DFT results

ScAlN2 (P3m1), (11-20) surface, 8.3 Å film by WC (remark: doubtful: it includes the strain energy of another functional's geometry) → surface energy γ 1.68 J m⁻²
rhombohedral InAlPSb (R3m), (11-20)-oriented surface, 8.6 Å slab by DFT-r2SCAN → calculated electronic band gap 1.39 eV
HfO2 (hafnium oxide), (100) film, thickness ≈ 12 Å, S substituted for the outermost O by HSE06@PBE → calculated electronic band gap 2.66 eV
alpha-SnO (P4/nmm), Ga substituting for Sn, under -0.75% of biaxial strain in the (001) plane, 1 in 16 by PBE+D3(BJ) → lattice parameter along the a axis 3.808 Å, c-axis lattice parameter 4.719 Å, ⟨dNN⟩ (dopant site, 4-fold coordination) 2.166 Å, change in cell volume per atom -1.265 %
orthorhombic HfTiO4 (hafnium titanate) (P2_12_12), (010)-oriented surface, 10.1 Å slab by DFT-PBEsol → electron affinity 3.91 eV
rhombohedral MgZnO2 (R-3m), neutral F in an interstitial position (F_i), periodic cell with 28 atoms by DFT (LDA) → calculated widest band gap in the vicinity of the Fermi level 1.390 eV, calculated energy gap between occupied and unoccupied states 0.830 eV; vs experimental value: Mg0.5Zn0.5O (alloy): band gap 4.5 eV (film)
cubic HgTe (mercury telluride) (F-43m), (110)-oriented surface, 4.6 Å slab by DFT-PBE → valence band maximum below the vacuum level 4.88 eV; vs experimental value: HgTe (F-43m): ionisation energy 5.5 eV (photoelectric threshold)
cubic HfNiSi (F-43m), (110)-oriented surface, 8.1 Å slab by rev-vdW-DF2 → electron affinity 4.10 eV
RbCuTe (P4/nmm), (100) surface, 4.7 Å film by HSEsol → calculated electronic band gap 1.28 eV
SrMgSe2 (P4/mmm) by DFT-PBEsol (remark: doubtful: the cell and its end members may not have kept one structure) → E_mix (ref. MgSe and SrSe, both Fm-3m) 151.8 meV atom⁻¹
Ga5AlN6 (P31m) by PET-OMat-S (machine-learned potential) → V/N 11.6 Å³ per atom
monoclinic In5P3As2 (Cm), neutral P monovacancy (V_P) (site 2 of 3), periodic cell with 30 atoms by DFT-PBEsol (remark: doubtful) → net spin magnetisation per cell 0.290 Bohr magnetons, maximum local spin moment 0.015 Bohr magnetons
CuAu-ordered Ga2PAs by DFT-PBE → frequency of the highest optical mode at Γ in the computed cell 334.6 cm^-1
orthorhombic Hf2NbTi2C5 (Imm2), (010)-oriented surface, 6.7 Å slab by DFT-PBEsol → mean nearest-neighbor separation 2.167 Å, geometric slab thickness excluding atomic radii 4.598 Å, shortest nearest-neighbor distance 2.073 Å
AlGaTeSe (Pm) by PET-OMat-S+D3(BJ) (machine-learned potential) → E_mix (ref. Al2TeSe and Ga2TeSe, both R3m) -17.16 meV atom⁻¹
Ti4MoN5 (C2/m), (100) surface, 8.6 Å film by DFT-PBEsol → work function Φ 4.03 eV
rhombohedral Ge7Si (R3m), neutral Ge monovacancy (V_Ge) (site 2 of 7), 32-atom supercell, Ge-rich conditions by MACE-MPA-0 (machine-learned potential) → E_f 1.86 eV
ZrTa2C3 (P-3m1), B substituting for C (site 2 of 4), 1 in 18 by DFT-r2SCAN → substitution energy 0.64 eV
rock salt rubidium bromide, neutral native Br interstitial (Br_i), 32-atom supercell, Br-rich conditions by PET-OMat-S (machine-learned potential) → E_f 0.32 eV
monoclinic Al3Ga3As4Sb2 (Cm) by SevenNet-0 (machine-learned potential) → heat of formation -0.33 eV atom⁻¹
monoclinic SnSi4C2Ge3 (Cm), neutral C monovacancy (V_C) (next to 2 Si), 30-atom supercell, elemental reference states by DFT-r2SCAN → E_f 1.26 eV
tetragonal ThCu2Si2 (I4/mmm), neutral antisite Cu on the Si sublattice (Cu_Si), 25-atom supercell, elemental reference states by MACE-MPA-0 (machine-learned potential) → E_f 0.92 eV
zinc blende aluminum nitride, (110)-oriented surface, 15.5 Å slab by revPBE+D3(BJ) → calculated direct gap Eg,dir 3.007 eV; vs experimental value: AlN (F-43m): smallest direct gap 5.93 eV (film, spectroscopic ellipsometry)
tetragonal RuCuAl4 (I422), neutral Cu monovacancy (V_Cu), periodic cell with 24 atoms by DFT-PBEsol → density of states within about 0.4 eV of the Fermi energy 0.506 states/eV per atom
rhombohedral Sc2AlGaO6 (R3) by DFT-PBE → density ρ 4.405 g/cc, mean nearest-neighbor separation 1.964 Å, lattice parameter along the a axis 5.151 Å, c-axis lattice parameter 13.91 Å, Al–neighbour distance averaged over the 6 closest atoms 1.954 Å, Ga–neighbour distance averaged over the 6 closest atoms 2.041 Å
trigonal NiCuAl3 (P-3m1), (11-20)-oriented surface, 8.1 Å slab by DFT-r2SCAN (remark: doubtful) → density of states within about 0.2 eV of the Fermi energy 0.342 states/eV per atom
GeSeS (Cc) by DFT-PBEsol → electron band mass 0.36 mₑ
tetragonal NdRh2Si2 (I4/mmm) by DFT-PBEsol → density of states within about 0.2 eV of the Fermi energy 0.467 states/eV per atom
trigonal Sc2Ge2S5 (P-3m1), sheet, thickness 1 layer by DFT-HSE06 → calculated electronic band gap 1.49 eV
hexagonal ZrWC2 (P-6m2), (11-20)-oriented surface, 7.6 Å slab by AM05 → calculated electronic band gap 0.00 eV
monoclinic Zr5CN4 (C2/m), (100)-oriented surface, 14.0 Å slab by DFT-PBEsol → mean nearest-neighbor separation 2.200 Å, geometric slab thickness excluding atomic radii 12.72 Å, shortest nearest-neighbor distance 2.044 Å
orthorhombic HfZrO4 (HZO) (Pban), Y-for-Zr substitution (Y_Zr), 1 out of 4 by MACE-MPA-0 (machine-learned potential) → substitution energy 1.34 eV